Simulation summary

When KGaF4 (Pnma) is measured, the volume is 14.56 Å³/atom (diffraction). We ran r2SCAN on KGaF4 (potassium tetrafluorogallate) in Pnma and found that its volume is 14.5 Å^3/atom. When La2Ni4InSn3 in P-4m2 is calculated with r2SCAN, the volume is 20.3 Å^3/atom. As measured, NH4LiSO4 (Pca21) has a volume of 9.91 Å³/atom (300 K, diffraction). When beta-lithium ammonium sulfate in Pna2_1 is calculated with r2SCAN, the volume is 9.5 Å^3/atom. When CoMnPt3 in Cmcm is calculated with r2SCAN, the volume is 14.3 Å^3/atom. When Br6SSc4 in Pbam is calculated with r²SCAN+rVV10, the volume is 27.1 Å^3/atom. Experiment gives PbCo(SeO3)2 (Pnma) a volume of 13.92 Å³/atom (293 K, diffraction). We ran r²SCAN+U on PbCo(SeO3)2 in Pna21 and found that its volume is 14.0 Å^3/atom. When GaNTi2Zr in P4/mmm is calculated with r2SCAN, the volume is 15.0 Å^3/atom. In experiments on KBH4 (P42/nmc), the volume is 12.01 Å³/atom (diffraction). We ran r2SCAN on KBH4 (potassium borohydride) in R-3m and found that its volume is 11.9 Å^3/atom. We ran r²SCAN+rVV10 on C12H12B2F4N4O in P21 and found that its volume is 9.4 Å^3/atom. We ran r²SCAN+U on CFeNa2O7S in P2_1/m and found that its volume is 12.9 Å^3/atom. We ran r²SCAN+U on CoO6Sr2Te in P-1 and found that its volume is 12.6 Å^3/atom. When GdCuI in C2/m is calculated with r²SCAN+rVV10, the volume is 27.9 Å^3/atom. When Y4NiIn3 in P4/mmm is calculated with r2SCAN, the volume is 24.6 Å^3/atom. When Cu3Sb4Y3 in I-43d is calculated with r2SCAN, the volume is 21.9 Å^3/atom. When TlScGeBr6 in P312 is calculated with r²SCAN+rVV10, the volume is 33.1 Å^3/atom. We ran r²SCAN+rVV10 on C12H22N4O2 in Fdd2 and found that its volume is 8.3 Å^3/atom. We ran r²SCAN+rVV10 on C9H11NO3S in P-1 and found that its volume is 8.8 Å^3/atom. We ran r2SCAN on LaNi4Pd8 in I4/mmm and found that its volume is 15.0 Å^3/atom. When Na3S6SmTb2 in C2/m is calculated with r2SCAN, the volume is 23.1 Å^3/atom. We ran r²SCAN+U on Bi2Cu9O36Ti12 in P-3 and found that its volume is 10.4 Å^3/atom. We ran r2SCAN on Ni14IrPt in Amm2 and found that its volume is 11.3 Å^3/atom. When Np(OH)2Cl in P21/m is calculated with r2SCAN, the volume is 12.8 Å^3/atom. We ran r2SCAN on Ti3Pd4Cu2 in C2/c and found that its volume is 14.5 Å^3/atom. In the lab, Cu3Fe2O18Se6 (P21/c) shows a volume of 13.24 Å³/atom (293 K, diffraction). When Cu3Fe2O18Se6 in P2_1/c is calculated with r²SCAN+U, the volume is 13.5 Å^3/atom.